monoclinic NiV$_4$S$_8$ in C2/m by r2SCAN => V/N 16.9 Å³/atom
monoclinic RbYMnWO$_6$ in P2$_1$ by r²SCAN+U => V/N 14.2 Å³/atom
monoclinic CsBiO$_2$ in C2/c by r2SCAN => V/N 24.6 Å³/atom
K3V5O14 in P31m by r²SCAN+rVV10 => V/N 14.3 Å³/atom; vs measured: volume 14.72 Å³/atom (100 K, diffraction)
Hf3SnO8 in P1 by r²SCANh => V/N 11.6 Å³/atom
BaY2Te4 in Pnma by r²SCAN+rVV10 => V/N 35.3 Å³/atom; vs measured: volume 34.95 Å³/atom (diffraction)
monoclinic Ag$_2$HgSnSe$_2$S$_2$ in C2 by r²SCAN+rVV10 => V/N 25.8 Å³/atom
orthorhombic MgCd$_2$S$_3$ in Imm2 by r²SCAN+rVV10 => V/N 24.1 Å³/atom
LiSbF6 in R-3 by optB86b-vdW => V/N 12.8 Å³/atom
monoclinic Mg$_8$In in C2/m by r2SCAN => V/N 22.5 Å³/atom
monoclinic Cu$_2$HgSnSe$_3$S in Cm by HSE06 => V/N 24.1 Å³/atom
tetragonal ordered Cd$_{0.25}$Zn$_{0.75}$Se in I-42m by r²SCAN+rVV10 => V/N 23.8 Å³/atom